Simulation summary

Q: What does DFT (r2SCAN) give for the (110) face of Mg5 Pd1 Rh4 (space group P4/mmm) (slab thickness = 6.6 Å)?
A: The work function φ is 4.39 eV.

Q: What does DFT (r2SCAN) give for the (110) surface of AgAs2 (space group P21/c) (11.9 Å film) (remark: doubtful: it includes the strain energy of another functional's geometry)?
A: The specific surface energy is 0.64 J m⁻².

Task: estimate the DFT (r2SCAN) result for LaRhCuZn (space group R3m).
Answer: average volume per atom 19.6 Å^3/atom

Task: estimate the OFR2 result for a neutral Rh_Ru center in Al3 Rh2 Ru1 (space group P4/mmm) (pure-element reservoirs, 24-atom supercell) (remark: doubtful: it includes the strain energy of another functional's geometry).
Answer: defect formation enthalpy ΔHf -0.98 eV

Q: What does hybrid DFT (HSE06) give for monoclinic nickel tungstate (remark: not the ground state)?
A: The calculated maximum gap around the Fermi energy is 3.467 eV, the calculated HOMO-LUMO gap is 3.467 eV and the maximum spin magnetic moment on a single atom is 1.747 μ_B.
As measured, NiWO4 (P2/c) has a band gap of 2.97 eV (wolframite) and an ordered moment of 2.25 μB (for Ni, by neutron diffraction, on a single crystal).

Q: What does DFT (LDA) give for a (110)-oriented film of Co2 Ni1 Ru2 Si10 (≈9-Å-thick layer with the outermost Co substituted by Ir, indices in the ordered crystal's lattice basis)?
A: The near-Fermi-level density of states (DOS, window half-width ≈ 0.2 eV) is 0.345 states/eV per atom.

Q: What does PBEsol+DMFT give for Co6 Ru1 (space group R-3m)?
A: The largest persistent d-electron local moment in the paramagnet is 0.731 μ_B and the largest instantaneous d-shell magnetic moment is 1.612 μ_B.

Task: estimate the DFT (r2SCAN) result for the (010) face of Ti2 W1 (space group P21/m) (slab thickness = 4.5 Å).
Answer: specific surface energy 2.26 J m⁻²

Q: What does SevenNet-0 (machine-learned potential) give for the (100) surface of Sr2MgZnBi4 (space group I-4m2) (11.4 Å film)?
A: The specific surface energy is 0.36 J m⁻².

Task: estimate the DFT (r2SCAN) result for the (111) face of Mg2 N1 Sc6 (space group Fm-3m) (slab thickness = 10.4 Å).
Answer: near-Fermi-level density of states (DOS, window half-width ≈ 0.2 eV) 1.325 states/eV per atom

Q: What does hybrid DFT (HSE06) give for the (11-20) face of Be1 Mg1 Te3 Zn1 (space group P3m1) (slab thickness = 10.6 Å)?
A: The mean nearest-neighbor separation is 2.540 Å, the slab thickness between the outermost nuclei is 9.352 Å and the smallest interatomic separation is 2.377 Å.

Q: What does r2SCAN-L give for Ti3Ta2C4 (space group C2/m)?
A: The near-Fermi-level density of states (DOS, window half-width ≈ 0.4 eV) is 0.338 states/eV per atom.

Q: What does DFT (r2SCAN) give for a neutral Ge_Si center (next to 3 Ge, 2 Si, 2 V and 3 W) in Ge1 Si3 V1 W1 (space group Amm2) (periodic cell with 36 atoms)?
A: The average outward breathing displacement of the defect's nearest neighbours is 0.021 Å and the displacement d_max of the most displaced host atom is 0.028 Å.

Q: What does r2SCAN+SOC give for the (100) surface of Pd4AuSn (space group C2/m) (8.4 Å film)?
A: The near-Fermi-level density of states (DOS, window half-width ≈ 0.2 eV) is 0.399 states/eV per atom.

Task: estimate the hybrid DFT (HSE06) result for a neutral Zn vacancy in ZnInGeN3 (space group P21) (36-atom cell, from the pure elements) (remark: doubtful: it includes the strain energy of another functional's geometry).
Answer: defect formation enthalpy ΔHf 5.16 eV

Task: estimate the DFT (r2SCAN) result for Hf1 O4 V1 (space group P21/c).
Answer: a 4.880 Å, cell length b 5.221 Å, unit-cell parameter c 10.05 Å, theoretical density 7.638 g/cm³, mean nearest-neighbor separation 1.921 Å and conventional unit cell angle β 94.50 degrees

Task: estimate the DFT (PBEsol) result for a Sb_Ge center (site 1 of 4) in C3 Ge4 Si5 (space group P3m1) (on 1 of 12 sublattice sites).
Answer: substitution energy 0.86 eV

Task: estimate the EAM (force field) result for Ag1 Cu3 (space group P4/nmm).
Answer: single-crystal elastic constant C44 67.35 GPa, Poisson's ratio (Hill) 0.351, speed of sound (longitudinal, polycrystalline) 4.626 km s⁻¹, transverse sound velocity vt of the polycrystalline aggregate 2.218 km s⁻¹ and Debye temperature from elastic constants 314.4 K

Q: What does hybrid DFT (HSE06) give for a Te_S center (next to 1 Cu and 3 Ti) in Cr1 Cu2 S8 Ti3 (space group R-3m) (on 1 of 16 sublattice sites) (remark: not the ground state)?
A: The near-Fermi-level density of states (DOS, window half-width ≈ 0.4 eV) is 0.188 states/eV per atom and the maximum spin magnetic moment on a single atom is 2.994 μ_B.

Q: What does r2SCAN+SOC give for the (110) face of Pd1 Ru1 Sc2 (space group P4/mmm) (slab thickness = 4.6 Å)?
A: The work function φ is 3.84 eV.

Task: estimate the DFT (r2SCAN) result for Fe1 Ge1 Mn2 (space group F-43m) (remark: doubtful).
Answer: bulk modulus B0 139 GPa

Task: estimate the hybrid DFT (HSE06) result for a neutral v_Mg center in Al3 Mg2 Ni1 (space group P63/mmc) (pure-element reservoirs, 36-atom supercell) (remark: doubtful: it includes the strain energy of another functional's geometry).
Answer: defect formation enthalpy ΔHf 1.39 eV

Task: estimate the hybrid DFT (HSE06) result for the (110) face of In1 Mg5 Rh4 (space group P4/mmm) (slab thickness = 8.8 Å).
Answer: calculated electronic band gap 0.00 eV

Q: What does HSE06+D3 give for Sb2S2Te (space group R-3m)?
A: The a is 3.999 Å, the unit-cell parameter c is 29.30 Å, the theoretical density is 5.343 g/cm³, the mean nearest-neighbor separation is 2.755 Å and the average interlayer distance d is 9.767 Å.

Task: estimate the DFT (r2SCAN) result for a neutral v_Sn center in Ca3 Sn1 (space group P63/mmc) (periodic cell with 24 atoms).
Answer: average outward breathing displacement of the defect's nearest neighbours 0.059 Å and displacement d_max of the most displaced host atom 0.071 Å

Task: estimate the DFT (r2SCAN) result for a Cd_Zn center in Cu2 Hf3 Pt1 Zn3 (space group P-62m) (Cd doping level: 11.1%).
Answer: a 6.898 Å, unit-cell parameter c 3.575 Å, average distance from the dopant site to its 4 nearest neighbors 2.662 Å and relative variation of the volume per atom 1.270 %

Q: What does hybrid DFT (HSE06) give for chalcopyrite-type BeSiP2?
A: The calculated maximum gap around the Fermi energy is 1.848 eV and the calculated HOMO-LUMO gap is 1.848 eV.

Q: What does WC give for Ca3Zn2Ga (space group P-3m1)?
A: The near-Fermi-level density of states (DOS, window half-width ≈ 0.4 eV) is 0.557 states/eV per atom.

Q: What does DFT (PBEsol) give for a Hf_Nb center (15-fold site) in Cu3 Nb4 (space group Cmmm) (on 1 of 16 sublattice sites)?
A: The substitution energy is -0.37 eV.

Task: estimate the DFT (r2SCAN) result for Fe13 Ga3 (space group Amm2).
Answer: net magnetization 2.11 μB per atom

Task: estimate the r2SCAN+D4 result for a neutral F_i center in In8 S1 Se7 (space group P3m1) (pure-element reservoirs, 48-atom supercell) (remark: doubtful: it includes the strain energy of another functional's geometry).
Answer: defect formation enthalpy ΔHf -2.56 eV

Task: estimate the DFT (r2SCAN) result for Bi1 Pd8 Sb3 Sr4 (space group Fmm2).
Answer: theoretical density 7.695 g/cm³, mean nearest-neighbor separation 2.801 Å, a 9.406 Å, cell length b 14.30 Å, unit-cell parameter c 11.40 Å and mean separation ⟨d⟩ between bismuth and its 6 closest neighbors 2.824 Å